[HSE06 hybrid DFT] SiGe in R-3m, +2% biaxial strain in the (0001) plane, other dimensions held: computed lowest direct bandgap = 0.781 eV
[PBEsol+U] tetragonal TiO2 (titania) in P42/nmc, no. 137, at a pressure of 8 GPa: computed lowest direct bandgap = 2.711 eV [measured: TiO2 (anatase, I41/amd) at ambient pressure: smallest direct gap = 3.98 eV (experiment quoted from earlier work)]
[GW (G0W0 from PBEsol)] In2GaAlN4 in P3m1, +2.4% uniaxial strain along [0001]: computed lowest direct bandgap = 0.820 eV
[r2SCAN meta-GGA] tetragonal Ba3ZrTi2O9 in P4mm, no. 99, ε_[001] = -0.5%, uniaxial: computed lowest direct bandgap = 2.377 eV
[GLLB-SC] tetragonal SrZrO3 (SZO) in P4mm, no. 99, at a pressure of 6 GPa: computed lowest direct bandgap = 6.713 eV
[PBE0@PBE] InGaN2 in P3m1, -1.5% biaxial strain in the (11-20) plane: computed lowest direct bandgap = 1.782 eV [measured: In0.5Ga0.5N (alloy, wurtzite, P63mc): band gap = 1.75 eV (film, 295 K, optical absorption)]
[AM05] ScCdInO4 in R3m, +2.4% biaxial strain in the (0001) plane: computed lowest direct bandgap = 1.266 eV
[PBE0] hexagonal CuBr (cuprous bromide) in P63/mmc, no. 194: computed lowest direct bandgap = 2.437 eV [measured: CuBr (γ, F-43m): band gap = 2.91 eV (298 K, direct)]